compound & symmetry & system & method & remark & result & lab value \\
\hline
CuMnSb & I$\bar{4}$m2, tetragonal & Ge$_{\mathrm{Sb}}$, sublattice concentration 1/8 & MACE-MPA-0 (machine-learned potential) & - & ΔE$_{sub}$ 0.1 eV & - \\
Zr$_{2}$Ag(001) & I4/mmm, tetragonal & film 11.9 angstroms in thickness & EAM (force field) & - & E$_{surf}$ 2.0 J/m^2 & - \\
HfC & - & (110)-oriented film, approximately 10 Å thick & PBEsol & - & E$_{vac}$ − E$_{F}$ 3.6 eV & - \\
Cu2InAlO4 & R-3m & Cd substituting for In, 1 in 4 & PBEsol & - & ΔE$_{sub}$ 1.9 eV & - \\
CaCO & - & (100)-oriented film, approximately 9 Å thick & PBEsol & - & unit cell dimension a 3.616 Å; unit-cell edge length b 6.054 Å; average nearest-neighbor distance 1.645 Å; vertical height h between the lowest and highest atoms 7.540 Å & - \\
ordered Bi$_{2}$SeS$_{1.5}$Te$_{0.5}$ & Cm, monoclinic & - & LDA & - & hole effective mass (harmonic mean over directions) 0.281 m_0 & - \\
LaAlO3 & Imma & neutral La vacancy, 40-atom cell, from the pure elements & PBEsol & - & formation enthalpy 12.5 eV & - \\
Mg$_{2}$AsCl & R$\bar{3}$m, rhombohedral & - & SevenNet-0 (machine-learned potential) & - & V/N 22 Å^3/atom & - \\
ordered Sb$_{2}$Se$_{0.5}$Te$_{2.5}$ & C2/m, monoclinic & - & PET-OMat-S (machine-learned potential) & doubtful: it relaxed to a cell whose proportions differ from the given one's by over 8% & compression modulus 17 GPa & - \\
Ta$_{3}$Nb$_{2}$WC$_{6}$ & P$\bar{6}$2m, hexagonal & - & PBE & - & calculated band gap 0.0 eV & - \\
Fe(001) & Fm$\bar{3}$m, cubic & film 6.8 angstroms in thickness & PBEsol & doubtful & total magnetic moment per atom 2.5 μ_B/atom & - \\
ordered In$_{0.5}$Al$_{0.25}$Ga$_{0.25}$Se$_{0.5}$Te$_{0.5}$ & Pm, monoclinic & - & LDA & - & V/N 29 Å^3/atom & - \\
HfTe$_{5}$ & Cmcm, orthorhombic & isolated sheet, 1 ML & r2SCAN+D3(BJ) & - & E$_{vac}$ − E$_{F}$ 4.4 eV & - \\
Al$_{7}$AsSb$_{6}$ & R3m, rhombohedral & V$_{\mathrm{Al}}$ (q = 0) (site 2 of 7), 42-site supercell & r2SCAN & - & average nearest-neighbor outward relaxation at the defect site 0.076 Å; largest displacement of a host atom 0.336 Å & - \\
CoFe(001) & Imma, orthorhombic & film 11.9 angstroms in thickness & PBEsol & - & average DOS within approximately ±0.2 eV of the Fermi level 0.776 states/eV per atom; spin polarization around the Fermi energy -56.22 %; highest spin magnetic moment among all atomic sites 2.813 μB & - \\
TiO$_{2}$ & P4$_{2}$/nmc, tetragonal & - & PBEsol & - & V/N 10 Å^3/atom & TiO2 (P42/mnm): volume = 10.41 Å³/atom (diffraction) \\
beta-LiAsSe$_{2}$(010) & - & film 13.5 angstroms in thickness & r2SCAN+D3(BJ) & doubtful: it includes the strain energy of another functional's geometry & E$_{surf}$ 0.3 J/m^2 & - \\
TaMoS$_{2}$Se$_{2}$ & P3m1, trigonal & P$_{\mathrm{Se}}$ (next to 3 Mo), sublattice concentration 1/8 & r2SCAN & - & average DOS within approximately ±0.4 eV of the Fermi level 0.456 states/eV per atom & - \\
InTe & - & isolated sheet & r2SCAN & - & electron affinity 3.7 eV & - \\
HfZrTi2O8 & P2 & - & SevenNet-0 (machine-learned potential) & - & V/N 13 Å^3/atom & - \\
CuZnS$_{2}$ & P3m1, trigonal & - & PBE & - & E$_{form}$ -0.4 eV atom⁻¹ & - \\
CSi$_{3}$(11$\bar{2}$0) & P3m1, trigonal & film 6.8 angstroms in thickness & PBEsol & - & average DOS within approximately ±0.2 eV of the Fermi level 0.251 states/eV per atom & - \\
ordered WSe$_{1.75}$Te$_{0.25}$ & Cm, monoclinic & - & HSE06 & - & calculated largest energy gap near the Fermi level 1.312 eV; calculated energy separation between the highest filled and lowest empty states 1.312 eV & - \\
KMo3S3 & P63/m & Nb substituting for Mo, 1 in 12 & PBEsol & - & unit cell dimension a 8.751 Å; c-axis length 4.400 Å; doped-site bond distance d$_{avg}$, averaged over the 10 nearest neighbours 2.647 Å; ΔV/V (per-atom volumes) 0.453 % & - \\
ordered Hf$_{0.5}$Ti$_{0.5}$MoS$_{2}$Te$_{2}$ & P3m1, trigonal & - & PBE+D3(BJ) & - & E$_{form}$ -0.8 eV atom⁻¹ & - \\
clinopyroxene MgGeO$_{3}$(001) & C2/c, monoclinic & film 7.6 angstroms in thickness & PBEsol & - & E$_{surf}$ 1.4 J/m^2 & - \\
Fe$_{2}$PtPd & I4/mmm, tetragonal & V$_{\mathrm{Pd}}$ (q = 0), 32-site supercell & PBEsol & - & average nearest-neighbor outward relaxation at the defect site -0.041 Å; largest displacement of a host atom 0.053 Å & - \\
CdSn5O6 & Pmm2 & sheet, 1 layer & r2SCAN+D3(BJ) & doubtful & ionization energy 5.0 eV & - \\
ordered NiGe$_{0.5}$Si$_{0.5}$ & Pmn2$_{1}$, orthorhombic & - & PBEsol & - & average DOS within approximately ±0.2 eV of the Fermi level 0.257 states/eV per atom; Hill shear modulus 78.25 GPa; VRH Young's modulus 203.3 GPa & - \\
ordered Hf$_{0.5}$Ti$_{0.5}$S$_{2}$ & P$\bar{3}$m1, trigonal & - & HSE06 & - & calculated largest energy gap near the Fermi level 0.856 eV; calculated energy separation between the highest filled and lowest empty states 0.856 eV & - \\
ordered Ge$_{0.5}$Sn$_{0.5}$O$_{2}$ & P2$_{1}$, monoclinic & - & PBE & - & ρ 4.120 g/cm^3; average nearest-neighbor distance 1.837 Å; c-axis length 7.987 Å; cell angle beta (conventional cell) 90.14 degrees; mean bond length at the Sn site for 4-fold coordination 1.978 Å & - \\
InGaAlSb3 & P3m1 & neutral Al vacancy, 24-atom cell & r2SCAN & - & average nearest-neighbor outward relaxation at the defect site -0.502 Å; largest displacement of a host atom 2.047 Å & - \\